DFT results

CdCu2O3 (space group Pmmn) | DFT-HSE06 | volume per atom 12 A^3/atom
LaScCN2O2 (space group P3m1) | DFT-HSE06 | ΔHf -2.1 eV per atom
Y6InBiO2 (space group Fm-3m), +1% uniaxial strain along [110] | DFT-PBEsol | volume per atom 21 A^3/atom
F (elemental fluorine) (space group P63/m), at 1 GPa | evGW@r2SCAN | calculated Eg 13.9 eV
KTaN2 (space group I-42d) | DFT-PBEsol (remark: without LO-TO splitting) | highest Γ-point phonon frequency 1023 1/cm
LiYPdSn (space group F-43m) | WC | directionally averaged hole effective mass (harmonic mean) 0.253 m₀
Sc2NbGaC (space group P4/mmm) | DFT-HSE06 | lowest ω_opt(Γ) (< 0 if imaginary) 114.3 1/cm
LaNiO4 (space group P-1), +1% uniaxial strain along [001] | DFT-PBEsol | lowest ω_opt(Γ) (< 0 if imaginary) 100.4 1/cm
CdZn3Se3Te (space group Cm), -3% uniaxial strain along [001] | MACE-MPA-0 (machine-learned potential) (remark: without LO-TO splitting) | highest Γ-point phonon frequency 188 1/cm
Bi2O2S (bismuth oxysulphide) (space group P-3m1) | DFT-PBEsol | lowest ω_opt(Γ) (< 0 if imaginary) 69.23 1/cm | κl,avg (300 K) 2.244 W/m-K | lattice thermal conductivity perpendicular to the c axis at 300 K 2.198 W/m-K | c-axis lattice thermal conductivity at 300 K 2.337 W/m-K | κl,avg (300 K, no isotope scattering) 2.245 W/m-K
MnO (manganous oxide) (space group Cmc21), -3% biaxial strain in the (001) plane | r2SCAN0 | volume per atom 13 A^3/atom [measured: unstrained MnO (Fm-3m): volume = 10.97 Å³/atom (diffraction)]
In2ICl (space group C2/m) | DFT-r2SCAN (remark: doubtful: it relaxed to a cell whose proportions differ from the given one's by over 8%) | volume per atom 40 A^3/atom
SrZn (space group Cmcm) | r2SCAN+D3(BJ) | volume per atom 31 A^3/atom
AlPO4 (aluminium orthophosphate) (space group P21), -1.2% biaxial strain in the (001) plane | DFT-PBEsol | lowest ω_opt(Γ) (< 0 if imaginary) 45.55 1/cm
Sc2InGaO6 (space group P-3m1), -2% uniaxial strain along [0001] | DFT-HSE06 (remark: without LO-TO splitting) | highest Γ-point phonon frequency 681 1/cm
Fe3GaSi2 (space group P6/mmm), +1.6% biaxial strain in the (0001) plane, other dimensions held | DFT-HSE06 | density of states N(E) averaged over approximately EF ± 0.4 eV 0.294 states/eV per atom | highest phonon frequency at q = 0 for the cell used in the calculation 418.6 1/cm | maximum site-projected spin moment 2.694 μ_B | strain energy per atom 7.066 meV atom⁻¹ | mean in-plane stress σ∥ (positive = tensile) 4.642 GPa
Mg3ZnSe4 (space group R-3m) | MACE-MPA-0 (machine-learned potential) | ΔHf -1.0 eV per atom
L10 VIr | HSEsol (remark: without LO-TO splitting) | highest Γ-point phonon frequency 265 1/cm
TaTiGe2Si2 (space group Amm2) | DFT-PBEsol | polycrystalline P-wave velocity 6.038 km/s | shear sound speed (polycrystalline) 3.562 km/s | θD from elastic constants 476.6 K
LuIn2Ga2N5 (space group Imm2) | DFT-HSE06 | calculated lowest direct bandgap 1.774 eV | directionally averaged hole effective mass (harmonic mean) 0.627 m₀
LaCu2Ga3 (space group P6/mmm) | OFR2 | ΔHf -0.5 eV per atom
TiInSeS (space group R3m), on the lattice of ZrInSeS | DFT-PBEsol | ⟨dNN⟩ 2.686 Å | average of the 6 shortest interatomic distances from the Ti site 2.531 Å
ZrTiZnN (space group P2/m) | DFT-r2SCAN | average distance from Ti to its 3 nearest neighbors 2.137 Å | average distance from Zr to its 3 nearest neighbors 2.210 Å
VWRhPd (space group Pmmm) | DFT-PBEsol | lowest ω_opt(Γ) (< 0 if imaginary) 124.2 1/cm
FeIr7 (space group Fm-3m), at 5 GPa | DFT-PBEsol (remark: not the ground state) | lowest ω_opt(Γ) (< 0 if imaginary) 82.98 1/cm
BaMn2Sn2 (space group I4/mmm) | DFT-PBEsol | magnetization M 0.0 Bohr magnetons per atom
SrBrCl (space group F-43m) | DFT-PBEsol | incompressibility 34 GPa
Ca3TaN3 (space group Cmcm) | DFT-r2SCAN | volume per atom 17 A^3/atom
HfTiO4 (hafnium titanate) (space group I41md), +2.4% uniaxial strain along [001] | LMBJ | calculated lowest direct bandgap 3.607 eV
Sr2SeTe (space group P4/mmm) | N12 | ΔHf -1.7 eV per atom
LiZnH3 (space group R-3c) | HISS | volume per atom 10 A^3/atom
KGaH2 (space group Cmcm) | DFT-PBEsol (remark: doubtful) | mean high-frequency relative permittivity 6.523 | isotropically averaged refractive index n(λ → ∞) 2.554